Simulation summary

rock-salt SmS (Fm-3m), 4f electrons in the valence / RPBE / formation energy: -2.08 eV per atom; vs lab value: formation enthalpy -430.9 kJ/mol (298 K)